Simulation summary

MnCoNaGeO6 (P312)
functional: r²SCAN
remark: the magnetic order is undecided
net magnetization: 0.0 μ_B/atom

WTc3 (P63/mmc), (20-21) surface
functional: r²SCAN
WF: 4.8 eV

TiZnDy6O12 (Cm)
functional: r²SCAN
ΔHf: -3.6 eV/atom

rock-salt lithium iodide
functional: r²SCAN+D4
static dielectric constant κ: 17
lab value: static permittivity 16.85

Zn2Mn2GeO8 (C2/m), temperature: 300
functional: r²SCAN
r2SCAN BTE 4ph share of heat-carrying phonon scattering at T = 300 K: 6.4 %
phonon MFP at 50% of cumulative κL at 300 K from the Boltzmann transport equation with r2SCAN: 84.0 nm

Ge2SeS (Pmc21)
functional: r²SCAN+rVV10
computed energy band gap: 1.2 eV
lab value: Ge2SeS (alloy, Pnma): band gap 1.28 eV (optical absorption)

Pb3BiNiNb3O13 (P1)
functional: HSE
computed energy band gap: 1.9 eV

Sb2Br5Cl (P1)
functional: r²SCAN
r2SCAN electronic dielectric constant: 4.22

CaSr2SbO6 (P21/c)
functional: r²SCAN
density: 5.02 g/cm³
decomposition energy ΔEd (compound minus competing phases): 42 meV atom⁻¹
E_coh per atom: 5.04 eV/atom
electronic DOS g(EF): 0.43 per eV per atom

NiTh2Te6 (Pm)
functional: r²SCAN
V/N: 31 Å^3/atom

Sr2PbSbO6 (P21/c)
functional: r²SCAN+rVV10, from the Fermi surface
mean plasma frequency: 2.25 eV

Bi3SbAs2 (Cm)
functional: r²SCAN
density: 8.08 g/cm³
decomposition energy ΔEd (compound minus competing phases): 22 meV atom⁻¹
E_coh per atom: 2.52 eV/atom
electronic DOS g(EF): 0.019 per eV per atom

MgAs2Se4 (C2/m)
functional: HSE
computed minimum vertical gap between the valence and conduction bands: 1.28 eV
bandgap calculated with spin–orbit coupling (SOC): 1.20 eV

alpha-Zn3P2 (P42/nmc)
functional: r²SCAN
net magnetization: 0.0 μ_B/atom

TlNbI4Br2 (P1)
functional: r²SCAN+rVV10
density: 5.28 g/cm³
E_coh per atom: 2.94 eV/atom

barium pyrocarbonate (Pc)
functional: HSE06, of the electrons alone, at long wavelengths
optical anisotropy Δn: 0.189
real part of the refractive index: 1.558

AuY8P3S4 (R-3m), (01-12) facet
functional: r²SCAN
specific surface energy: 0.8 J/m2

HfBi2O4S (P4/mmm)
functional: r²SCAN+rVV10, averaged at 300 K
direction-averaged hole mass: 0.61 m₀

W3TiN6 (P63/mcm)
functional: r²SCAN
hyperbolic window width ΔE: 0.00 eV
chroma C*: 6
L* value: 67
redness (a*): -1
CIE b*: -6
solar absorptance of a flat surface: 63 %

NiMg4O5 (R-3m), temperature: 300
functional: Boltzmann equation in r²SCAN+U
remark: without scattering by spins
average κ_lat (r2SCAN+U, 300 K): 24.0 W/(m K)
lattice thermal conductivity along the least conductive direction at 300 K (BTE, r2SCAN+U): 15.60 W/(m K)
lattice thermal conductivity anisotropy κ_max/κ_min at 300 K (r2SCAN+U, BTE): 1.80

Rh3V (Pm-3m), spin-orbit: if heavy
functional: isotropic Eliashberg theory in r²SCAN
isotropic Eliashberg Tc (r2SCAN, SOC-corrected where applicable): 0.0 K

Cd2TeS (P-4m2)
functional: G0W0 from r²SCAN (with r²SCAN's spin-orbit coupling added)
computed lowest direct G₀W₀ quasiparticle gap including SOC: 1.42 eV
computed difference between the direct and fundamental band gaps (G0W0+SOC): 0.00 eV

NiCo8 (I4/mmm)
functional: r²SCAN
largest atom-resolved magnetic moment: 1.97 Bohr magnetons
magnetisation μ0M: 1.87 T
unsigned degree of spin polarisation at EF: 63 %
energy of the lowest non-ferromagnetic order relative to the ferromagnetic state: 201 meV per magnetic atom

zircon lutetium vanadate, temperature: 300
functional: HSE
HSE06 lattice thermal conductivity κ_lat in the c direction at 300 K from the phonon Boltzmann equation: 7.26 W/(m K)
lab value: thermal conductivity 9.77 W/(m K) (zircon type, along c)